Computed values

Sc3Ga2AlN6 (Cm), -0.8% biaxial strain in the (100) plane | PBEsol0 | calculated energy band gap 4.3 eV
ordered Ga₀.₅Al₀.₅N (P3m1, trigonal) | PBEsol | total (electronic + ionic) dielectric constant 9
Ge1 N4 Si2 (P2₁/m, monoclinic), +2.4% (100) biaxial strain, out-of-plane dimension fixed | PET-OMat-S (machine-learned potential) | E_strain 19.97 meV per atom | average in-plane normal stress (+ tensile, − compressive) 11.22 GPa
TiSe₂ (titanium selenide), ultrathin sheet, +1% in-plane biaxial strain | r²SCAN | work function φ 5.4 eV
ordered Hf₀.₅Ti₀.₅O₂ (P4̄m2, tetragonal) | revPBE+U | calculated energy band gap 3.0 eV [observed: Hf0.5Ti0.5O2 (orthorhombic, Pbcn): optical gap = 3.42 eV (film, annealed, indirect allowed transition, XPS Hf:Ti 0.38:0.62, optical absorption)]
Ag-Cu-In compound AgCuIn (R3m, rhombohedral) | PBE | formation energy from the elements 0.1 eV/atom
trigonal Se (P3₂21, trigonal) | PBE | lowest zone-center optical phonon frequency (negative if imaginary) 89.26 cm-1
Ba₂FeNbO₆ (barium iron niobium oxide) (P4/mmm, tetragonal), +3% (001) biaxial strain, out-of-plane dimension fixed | LDA+U (remark: not the ground state) | net magnetic moment μ 0.5 Bohr magnetons per atom
CuScSn₂O₆ (copper scandium tin oxide) (Pmm2, orthorhombic) | r²SCAN (remark: doubtful) | N(E) within ~0.2 eV of EF 0.107 states/eV per atom
B2 NiAl (Pm-3m) | SCAN | N(E) within ~0.2 eV of EF 0.389 states/eV per atom | average band velocity magnitude at EF 7.728 10⁵ m/s
Mg₂ZnO₃ (magnesium zinc oxide) (I4/mmm, tetragonal), [001], [110] shear strain component = +1.5% | PBEsol | total (electronic + ionic) dielectric constant 14
zinc-blende CdTe (F-43m) | r²SCAN | D_calc 5.700 g cm⁻³ | mean distance to the closest neighbouring atom 2.832 angstrom | unit cell dimension a 6.540 angstrom | mean bond length between the Te site and its 4 nearest neighbours 2.832 angstrom [observed: density = 5.849 g/cm³, a = 6.48 Å (zincblende, 300 K)]
ordered Sc₀.₆In₀.₂Al₀.₂N (R3m, rhombohedral), +1% uniaxial strain parallel to [11̄00] | PBE | harmonic average of the effective mass of holes over crystal directions 0.631 m₀ | E_strain 1.011 meV per atom | uniaxial stress (+ tensile, − compressive) 2.998 GPa
TaNbO₅ (tantalum niobium oxide) (P2/m, monoclinic) | HSE06@PBE | calculated direct gap Eg,dir 4.324 eV
ordered ZnS₀.₅Se₀.₅ (P3m1, trigonal), +3% (0001) biaxial strain, out-of-plane dimension fixed | PBE (remark: doubtful) | direction-averaged optical dielectric constant 6.630 | long-wavelength index of refraction (isotropic average) 2.575
CrWHfN₃ (chromium tungsten hafnium nitride) (P3m1, trigonal) | PW91 (remark: not the ground state) | net magnetic moment μ 0.0 Bohr magnetons per atom
Ge1 Mg1 N2 (R3m, rhombohedral) | AM05 | modulus of rigidity (Hill average) 64.49 GPa | Young's modulus (Voigt–Reuss–Hill average) 165.4 GPa | elastic modulus C11 234.6 GPa | elastic modulus C12 86.04 GPa | elastic modulus C13 52.28 GPa | elastic modulus C33 289.4 GPa
Fe2HfTiO6 (R3) | PBE | net magnetic moment μ 0.8 Bohr magnetons per atom
Pt₅InP (platinum indium phosphide) (P4/mmm, tetragonal), under biaxial strain of +1% in the (110) plane | PBE | volume per atom 16 A^3/atom
NiAs-type MoN (P6₃/mmc, hexagonal), under biaxial strain of +1.5% in the (112̄0) plane | PBEsol | volume per atom 10 A^3/atom [observed: unstrained MoN (P63mc): volume = 10.01 Å³/atom (diffraction)]
Be₃CoO₄ (beryllium cobalt oxide) (I4̄2m, tetragonal) | PBE | volume per atom 8 A^3/atom
Ba₃PtVO₆ (barium platinum vanadium oxide) (R3̄c, rhombohedral) | PBE+U | largest single-site spin moment (m_max) 2.580 μ_B
N8 Si3 Zr3 (P6̄, hexagonal), keeping the Ti₃Si₃N₈ lattice | GLLB-SC | calculated direct gap Eg,dir 2.895 eV
half-Heusler YPdBi | LDA | calculated energy band gap 0.2 eV [observed: band gap = 0.1 eV (4.6 K, scanning tunnelling spectroscopy)]
NaTl-type NaIn | PET-OMat-S (machine-learned potential) | formation energy from the elements -0.1 eV/atom
CrF₂ (chromium fluoride) (P2₁/c, monoclinic), +1.5% uniaxial strain parallel to [100] | r²SCAN | net magnetic moment μ 1.3 Bohr magnetons per atom
Ge1 Hf2 O8 Zr1 (P2/m, monoclinic), under biaxial strain of -1% in the (001) plane | r²SCAN | harmonic average of the effective mass of holes over crystal directions 1.941 m₀ | E_strain 2.512 meV per atom | average in-plane normal stress (+ tensile, − compressive) -3.195 GPa
TaSnTe₄ (tantalum tin telluride) (P3m1, trigonal) | LAK (remark: doubtful: it includes the strain energy of another functional's geometry) | formation energy from the elements 0.0 eV/atom
Co-Ni-Mn compound CoNi₂Mn (P2/m, monoclinic) | PBEsol | D_calc 8.998 g cm⁻³ | mean distance to the closest neighbouring atom 2.450 angstrom | unit cell dimension a 4.218 angstrom | b-axis length 2.493 angstrom | lattice parameter c 4.272 angstrom | conventional unit cell angle β 108.1 degrees
SrTiO₃ (strontium titanium oxide) (P4mm, tetragonal) | PBEsol (remark: doubtful) | harmonic average of the effective mass of holes over crystal directions 1.145 m₀
CsCuBr3 (C2221), -1.5% biaxial strain in the (010) plane, other dimensions held | PBE | calculated direct gap Eg,dir 0.357 eV
Ir-Co compound IrCo₃ (Cmc2₁, orthorhombic), under biaxial strain of +1.6% in the (001) plane | PET-OMat-S (machine-learned potential) | volume per atom 12 A^3/atom